Calculated properties

1. ScRh$_{3}$B$_{2}$ [P6/mmm]: DFT-PBE calculated energy gap 0.00 eV
2. La$_{3}$MgBi$_{5}$ [P6$_{3}$/mcm]: DFT-HSE06 calculated energy gap 0.00 eV
3. LuRhIn5 [P4/mmm]: DFT-r2SCAN calculated energy gap 0.00 eV
4. TlGa$_{4}$AsP$_{4}$ [I$\bar{4}$]: DFT-HSE06 calculated energy gap 1.82 eV
5. Cs$_{3}$LuCl$_{6}$ [P2$_{1}$/c]: r2SCAN+rVV10 calculated energy gap 5.87 eV
6. UNbO$_{4}$(OH)$_{2}$ [Pc]: r2SCAN+rVV10 calculated energy gap 1.45 eV
7. Rb$_{2}$FeTe$_{2}$ [Ibam]: DFT-r2SCAN calculated energy gap 1.06 eV
8. TiAs$_{2}$Se$_{5}$ [C2]: DFT-HSE06 calculated energy gap 0.50 eV
9. Y2ScAl3 [P63/mmc], no spin: DFT-r2SCAN calculated energy gap 0.00 eV
10. Mg$_{5}$TeO$_{6}$(TeO$_{3}$)$_{2}$ [R3]: DFT-HSE06 calculated energy gap 4.86 eV
11. Cs$_{3}$TaTe$_{4}$ [I$\bar{4}$3m]: DFT-HSE06 calculated energy gap 2.25 eV
12. CrAsTe [Pca21]: DFT-PBE calculated energy gap 0.65 eV
13. Co$_{3}$FeSe$_{8}$ [P2/m]: r2SCAN+rVV10 calculated energy gap 0.00 eV
14. CsCu$_{2}$F$_{6}$ [I4$_{1}$/amd]: DFT-r2SCAN calculated energy gap 0.00 eV
15. CuBS$_{2}$ [I$\bar{4}$2d]: r2SCANh calculated energy gap 2.60 eV [measured: optical gap = 3.61 eV (at an unstated temperature, by diffuse reflectance, on a powder)]
16. Cu$_{2}$PdCl$_{4}$ [C2/m]: HSEsol calculated energy gap 1.55 eV
17. TlICl$_{4}$ [C2/c], start: r²SCAN: GW (G0W0 from r2SCAN) calculated energy gap 3.07 eV
18. Mn5CH3 [Cmcm]: DFT-PBEsol calculated energy gap 0.00 eV
19. BaSn$_{2}$ [P6$_{3}$mc]: DFT-HSE06 calculated energy gap 0.11 eV
20. LiBaBr$_{3}$ [P6$_{3}$/m]: HSEsol calculated energy gap 5.81 eV
21. Sc$_{2}$NiAl [Fm$\bar{3}$m]: DFT-r2SCAN calculated energy gap 0.00 eV
22. WO3 [P21/m]: DFT-HSE06 calculated energy gap 2.60 eV [measured: WO3 (P21/c): band gap = 2.7 eV]
23. Mn$_{3}$RuC [P$\bar{4}$m2]: DFT-r2SCAN calculated energy gap 0.00 eV
24. K$_{2}$Mg(CO$_{3}$)$_{2}$ (dipotassium magnesium dicarbonate) [R$\bar{3}$m]: PBE0 calculated energy gap 7.02 eV
25. ThSeS [Pnma]: DFT-HSE06 calculated energy gap 1.16 eV
26. Li$_{2}$AgBiO$_{4}$ [P2/c]: DFT-r2SCAN calculated energy gap 0.33 eV
27. KB$_{3}$F$_{9}$(BF$_{4}$) [R3]: DFT-HSE06 calculated energy gap 9.53 eV
28. Tl$_{2}$PtI$_{4}$ [P2$_{1}$/c]: DFT-HSE06 calculated energy gap 1.86 eV
29. Co2CuGe2 [Pmma]: DFT-r2SCAN calculated energy gap 0.00 eV
30. NaBaF3 [Pm-3m]: DFT-PBE calculated energy gap 6.11 eV
31. KCaBi [F$\bar{4}$3m]: DFT-HSE06 calculated energy gap 1.57 eV
32. zircon-type NpSiO$_{4}$: DFT-PBE calculated energy gap 0.15 eV